First-principles data

1. fluorite CdF<sub>2</sub> in Fm-3m, cubic, at p = 12 GPa: rSCAN hole eff. mass (directional harmonic avg.) 2.777 m₀
2. Ge, sheet: GGA-PBEsol ⟨d<sub>NN</sub>⟩ 2.333 Å, thickness between the outermost atoms 0.000 Å, a-axis length 4.040 Å, ⟨d⟩ from the Ge site to its 3 NNs 2.333 Å
3. LaMn4Ga8 in I4/mmm: PET-OMat-S (machine-learned potential) C<sub>44</sub> 47.06 GPa, Poisson's ratio from the Hill-averaged bulk and shear moduli 0.232, isotropic aggregate V<sub>P</sub> 4.388 km s⁻¹, polycrystalline shear wave velocity 2.593 km s⁻¹, θ<sub>D</sub> from the mean sound velocity 338.8 K
4. Y<sub>4</sub>MgZnS<sub>8</sub> in F-43m, cubic, uniaxial [111] strain of +1.5%: MACE-MPA-0 (machine-learned potential) volume 24.6 Å3/atom
5. ordered In<sub>0.5</sub>Ga<sub>0.5</sub>Sb in P3m1, trigonal, uniaxial [1-100] strain of +2%: GGA-PBE mean ε<sub>trans</sub> -0.460 %
6. Hf<sub>3</sub>V<sub>2</sub>Ga<sub>3</sub> in P6<sub>3</sub>/mcm, hexagonal: GGA-PBE formation energy from the elements -0.40 eV/atom
7. Pb<sub>2</sub>Zn<sub>2</sub>Se<sub>3</sub>Te in Pm, monoclinic, same cell size and shape as Cd<sub>2</sub>Zn<sub>2</sub>Se<sub>3</sub>Te: HSE (remark: doubtful: the step to a band edge, which was taken from another method's bands, may not hold here) theoretical E<sub>g</sub> (direct) 0.702 eV
8. Zr2AlC MAX phase in P63/mmc: GGA-PBEsol volume 17.1 Å3/atom
9. SnSiTe in P4/nmm, +0.8% biaxial strain in the (001) plane: GGA-PBEsol electronic DOS in a window of about ±0.2 eV centered on the Fermi energy 0.417 states/eV per atom
10. Ru3Pt in Imm2: GGA-PBEsol volume 13.7 Å3/atom
11. Hf<sub>2</sub>CN in R-3m, rhombohedral: LDA (remark: doubtful: it includes the strain energy of another functional's geometry) formation energy from the elements -1.65 eV/atom
12. 2H-AuAlO<sub>2</sub> in P6<sub>3</sub>/mmc, hexagonal: SevenNet-l3i5 (machine-learned potential) volume 11.5 Å3/atom
13. ordered InCl<sub>0.75</sub>Br<sub>0.25</sub> in P4/mmm, tetragonal: GGA-PBEsol volume 26.7 Å3/atom
14. HCoS<sub>2</sub> in Cmcm, orthorhombic: GGA-PBEsol crystallographic density D<sub>x</sub> 3.838 g/cm³, ⟨d<sub>NN</sub>⟩ 1.922 Å, a-axis length 3.360 Å, unit-cell edge length b 14.51 Å, unit cell dimension c 4.404 Å, ⟨d⟩ from the Co site to its 6 NNs 2.233 Å
15. CaMg<sub>4</sub>Y in P-6m2, hexagonal: PET-OMat-S (machine-learned potential) softest optical mode frequency at q = 0 (negative if unstable) 72.92 cm⁻¹
16. ferberite (FeWO<sub>4</sub>), uniaxial [001] strain of +2%: GGA-PBE highest spin magnetic moment among all atomic sites 3.502 μB; vs experiment: FeWO4 (P2/c): ordered moment 4.75 μB (for Fe, at 30 K, by neutron diffraction, on a powder)
17. SrMgGe in F-43m, cubic, same cell size and shape as CaMgGe: GGA-PBE theoretical band gap E<sub>g</sub> 0.86 eV
18. YAlN<sub>2</sub> in P-6m2, hexagonal: r²SCAN volume 14.0 Å3/atom
19. Ga<sub>4</sub>N<sub>3</sub>P in P-6m2, hexagonal: HSE06@PBE theoretical band gap E<sub>g</sub> 0.95 eV
20. NbW<sub>2</sub>MoS<sub>8</sub> in Pmm2, orthorhombic: GFN1-xTB (tight binding) (remark: without LO-TO splitting) maximum zone-center phonon frequency (no LO-TO splitting) 428 cm⁻¹
21. Fe<sub>2</sub>CoPd in P4/mmm, tetragonal, -4.5% biaxial strain parallel to (001): r²SCAN magnetic moment per atom 2.02 μB/atom
22. ordered Ge<sub>0.25</sub>Si<sub>0.75</sub>O<sub>2</sub> in C2, monoclinic: HSE03 theoretical E<sub>g</sub> (direct) 6.435 eV
23. Ba<sub>2</sub>AlTaO<sub>6</sub> in Fm-3m, cubic: SevenNet-0 (machine-learned potential) polycrystalline shear modulus in the Voigt-Reuss-Hill approximation 80.94 GPa, Young's modulus (Voigt–Reuss–Hill average) 206.9 GPa, Poisson's ratio from the Hill-averaged bulk and shear moduli 0.278, isotropic aggregate V<sub>P</sub> 5.989 km s⁻¹, polycrystalline shear wave velocity 3.321 km s⁻¹, θ<sub>D</sub> from the mean sound velocity 467.3 K
24. Nb<sub>2</sub>TiVO<sub>8</sub> in Cm, monoclinic: GGA-PBEsol volume 12.5 Å3/atom